{"compound": "yttrium monoiodide (YI)", "space_group": "R-3m, rhombohedral", "method": "r2SCAN+rVV10", "heat of formation [eV per atom]": -1.10}
{"compound": "calcium tungstate (CaWO4)", "space_group": "I41/a, tetragonal", "observed": "highest zone-centre phonon 911 cm⁻¹ (room-temperature Raman scattering)", "method": "DFT-r2SCAN", "remark": "without LO-TO splitting", "highest-frequency Γ mode without LO–TO splitting [1/cm]": 925}
{"compound": "TaO2(OH)", "space_group": "Cc, monoclinic", "method": "r2SCAN+rVV10", "cell volume per atom [Å³/atom]": 10.0}
{"compound": "Zn3Te", "space_group": "Pm-3m", "method": "r2SCAN+rVV10", "fraction of incident solar radiation absorbed by a flat surface [%]": 19, "plasmonic figure of merit −ε′/ε″ at 633 nm": 1.59, "R at 633 nm [%]": 81, "light transmittance τv of a layer of thickness 10 nm under daylight illumination [%]": 23, "633 nm reflectivity contrast between light polarizations [points]": 0}
{"compound": "RhPb6", "space_group": "P4/mmm, tetragonal", "method": "DFT-r2SCAN", "cell volume per atom [Å³/atom]": 28.1}
{"compound": "NaTaO3", "space_group": "R3m", "method": "r2SCAN, of the electrons alone, at long wavelengths", "refractive index (RI)": 2.139, "birefringence Δn": 0.014}
{"compound": "Y2Cu2Cd", "space_group": "P4/mbm, tetragonal", "method": "DFT-r2SCAN", "cell volume per atom [Å³/atom]": 21.0}
{"compound": "NbBeB", "space_group": "P-6m2, hexagonal", "method": "PBEsol, Reuss's bound at 300 K", "PBEsol Reuss bulk modulus KR at room temperature [GPa]": 230}
{"compound": "Cs3CuAu2As2", "space_group": "C2/m, monoclinic", "system": "gap: HSE06, wavelength: 589, thickness: 500", "method": "r2SCAN with independent particles and HSE06's gap", "polarization-dependent absorption edge shift [eV]": 0.06, "α(589 nm) [per μm]": 2.51, "theoretical maximum solar cell efficiency for a film 500 nm thick [%]": 22.1, "ε∞ (IPA)": 7.01}
{"compound": "SrPdP", "space_group": "P-6m2, hexagonal", "method": "DFT-PBEsol", "cell volume per atom [Å³/atom]": 21.4}
{"compound": "pyrite-type silicon diarsenide", "space_group": "Pa-3, cubic", "observed": "SiAs2 (Pbam): density 4.3 g/cm³", "method": "DFT-r2SCAN", "density [g/cm3]": 5.32, "energy above the lowest-energy combination of other phases [meV atom⁻¹]": 146, "cohesion energy [eV per atom]": 3.44, "DOS(EF) [per eV per atom]": 0.15}
{"compound": "NaZn4AsTe3", "space_group": "P63mc", "method": "DD-r2SCANH with spin-orbit coupling", "calculated band gap [eV]": 2.10}